Computed values

| crystal | symmetry | system | observed | method | volume [Å³ per atom] |
|---|---|---|---|---|---|
| SrCaCdAsSb | Cmc21 | uniaxial [100] strain of -2% | - | DFT-r2SCAN | 29 |
| WAg | P4/nmm | - | - | DFT (LDA) | 16 |
| bismuth oxytelluride | I4/mmm | uniaxial [001] strain of +3% | - | TM | 20 |
| boron antimonide | R-3m | - | - | DFT-PBEsol | 18 |
| TaIr | P4/mmm | - | TaIr (Pmma): volume = 15.47 Å³/atom (diffraction) | r2SCAN-L | 16 |
| rock-salt HfN | Fm-3m | +1.2% uniaxial strain along [111] | unstrained HfN (Fm-3m): volume = 11.53 Å³/atom (diffraction) | HISS+SOC | 12 |
| Pd5Ag4 | I4/mmm | - | - | HISS | 16 |
| Ta3Zr2CN4 | P3m1 | - | - | DFT-PBEsol | 11 |
| Hf3Cu2 | I4/mmm | at 4 GPa | - | HISS | 18 |
| CdRh2In | Fm-3m | - | - | DFT-r2SCAN | 16 |
| ordered Sc0.5In0.25Al0.25N | C2/m | uniaxial [100] strain of -2.4% | - | DFT-r2SCAN | 11 |
| YScLu4Ta2O14 | C2/m | - | - | SevenNet-l3i5 (machine-learned potential) | 13 |